Compound	Space group	System	Functional	Remark	Result	measured
tetragonal AuPt₂Sc₃	No. 123	-	r2SCAN	-	lattice parameter a 3.304 Å; c-axis lattice parameter 10.03 Å	-
tetragonal NbSrNO₂	No. 108	(100) face, slab thickness = 5.5 Å	PBEsol	-	surface energy σ 1.1 J/m²	-
tetragonal IrO₂	No. 136	Li on the Ir site (Li(Ir)), 1 in every 8 substituted	PBEsol	-	near-Fermi-level density of states (DOS, window half-width ≈ 0.4 eV) 0.470 states/eV per atom	-
tetragonal PtIr	No. 141	(001) face, slab thickness = 7.8 Å	r2SCAN	-	surface energy σ 2.6 J/m²	-
hexagonal Al₂ScB₆	No. 191	neutral Al antisite on the B site (Al(B)), supercell size: 54 atoms, reference: pure elements	r2SCAN	-	ΔE_f 4.1 eV	-
monoclinic ordered PbSe₀.₅Te₀.₅	No. 10	(110) face, slab thickness = 11.5 Å	PET-OMAD-S (machine-learned potential)	-	surface energy σ 0.4 J/m²	-
tetragonal CuAgSc₄	No. 123	(110) face, slab thickness = 9.1 Å	PBEsol	-	surface energy σ 1.2 J/m²	-
trigonal Zr₂HfB₆	No. 162	neutral vacant B site (Va(B)), supercell size: 27 atoms, reference: pure elements	SG4	doubtful: it includes the strain energy of another functional's geometry	ΔE_f 3.8 eV	-
rhombohedral TlRuF₆	No. 166	-	PBEsol	without LO-TO splitting	maximum zone-center phonon frequency (no LO-TO splitting) 621 cm⁻¹	-
trigonal AgNi₂Te₃	No. 164	I on the Te site (I(Te)), 1 in every 18 substituted	HSE06	-	near-Fermi-level density of states (DOS, window half-width ≈ 0.4 eV) 0.167 states/eV per atom	-
tetragonal Rh₂MnTi₃	No. 123	neutral vacant Mn site (Va(Mn)), 24-site supercell	r2SCAN	-	mean outward relaxation of the nearest neighbours around the defect -0.036 Å; largest displacement magnitude among host-lattice atoms 0.063 Å	-
tetragonal AlGa₄Zn₃Ca₂	No. 115	neutral vacant Zn site (Va(Zn)) (8-fold site), 30-site supercell	HSEsol	-	near-Fermi-level density of states (DOS, window half-width ≈ 0.4 eV) 0.279 states/eV per atom	-
Sn5STe4	R-3m	(11-20) surface, 8.8 Å film	r2SCAN	doubtful: it includes the strain energy of another functional's geometry	surface energy σ 0.2 J/m²	-
tetragonal GaAg₂CaS₄	No. 121	(100) face, slab thickness = 16.9 Å	HISS	-	computed band gap E_g 0.0 eV	-
tetragonal CuNiCoTi	No. 99	(110) face, slab thickness = 4.2 Å	PBEsol	doubtful	net spin moment 0.0 μ_B/atom	-
zinc blende InP	-	Bi on the In site (Bi(In)), 1 in every 16 substituted	BLYP	doubtful: it includes the strain energy of another functional's geometry	energy of substitution 1.5 eV	-
monoclinic ZnBa₂Si₂O₇	No. 15	Rb on the Ba site (Rb(Ba)), 25% Rb substitution	r2SCAN	-	net spin magnetization integrated over the cell 1 μB; largest single-site spin moment (m_max) 0.160 μB	-
tetragonal Ga₃Rh₄Hf	No. 123	neutral Rh antisite on the Ga site (Rh(Ga)) (site 1 of 3), supercell size: 32 atoms, reference: pure elements	r²SCAN-L	doubtful: it includes the strain energy of another functional's geometry	ΔE_f 1.9 eV	-
rhombohedral GeBi₂Te₄	No. 166	-	evGW@r²SCAN	-	computed widest band gap in the vicinity of the Fermi level 0.900 eV; computed HOMO-LUMO gap 0.900 eV	band gap = 0.2 eV
tetragonal HfSc₂Mg	No. 123	-	r²SCAN+SOC	-	near-Fermi-level density of states (DOS, window half-width ≈ 0.2 eV) 0.905 states/eV per atom; average band velocity magnitude at E_F 2.422 10⁵ m/s	-
orthorhombic ordered CdS₀.₇₅Se₀.₂₅	No. 31	Pb on the Cd site (Pb(Cd)) (site 1 of 3), 1 in every 16 substituted	PBEsol	-	energy of substitution 0.8 eV	-
In2Te5	C2/m	sheet, 3 layers	HISS	-	computed direct band gap 1.980 eV	-
cubic AlRh₈Mn₄Si₃	No. 221	-	SevenNet-0 (machine-learned potential)	-	incompressibility 220 GPa	-
Ti2Al	P-62m	(10-10) surface, 4.3 Å film	r2SCAN	-	average nearest-neighbor distance 2.729 Å; slab thickness d between the centres of the outermost atoms 2.798 Å; shortest interatomic distance 2.721 Å	-
monoclinic Ca₈Sr₄Ba	No. 12	(100) face, slab thickness = 12.6 Å	LDA	doubtful: it includes the strain energy of another functional's geometry	surface energy σ 0.8 J/m²	-
monoclinic Bi₃Sb₃O₃AsS₅	No. 8	far configuration	r²SCAN+D3(BJ)	doubtful: the cells may differ in a second way, such as a distortion that only some of them made, so their differences needn't come from the stated change	E(pair) − E(isolated defects) 1.072 eV	-
hexagonal Ho₂O₃	-	(0001) face, slab thickness = 11.5 Å	PBEsol	not the ground state	largest single-site spin moment (m_max) 3.844 μB	-
tetragonal ordered Mg₀.₅Zn₀.₅S₀.₇₅Se₀.₂₅	No. 123	-	PBEsol	-	near-Fermi-level density of states (DOS, window half-width ≈ 0.4 eV) 0.174 states/eV per atom; Hill shear modulus 50.61 GPa; Hill Young's modulus E_H 126.3 GPa; elastic tensor component C11 147.4 GPa; elastic tensor component C12 48.36 GPa; elastic tensor component C13 50.62 GPa	-
LaPdMnGe2	I-4m2	(100) surface, 6.4 Å film	HISS	doubtful: it includes the strain energy of another functional's geometry	surface energy σ 1.6 J/m²	-
tetragonal SnCrO₄	No. 119	-	r2SCAN	-	near-Fermi-level density of states (DOS, window half-width ≈ 0.4 eV) 0.193 states/eV per atom; spin polarization near the Fermi level 100 %; largest single-site spin moment (m_max) 1.948 μB	-
orthorhombic Au₃LaSr	No. 63	(001) face, slab thickness = 6.9 Å	r²SCAN+rVV10	doubtful: it includes the strain energy of another functional's geometry	surface energy σ 1.1 J/m²	-
orthorhombic Ti₅W₃Si₈	No. 25	-	r²SCAN+D3(BJ)	-	near-Fermi-level density of states (DOS, window half-width ≈ 0.4 eV) 0.480 states/eV per atom	-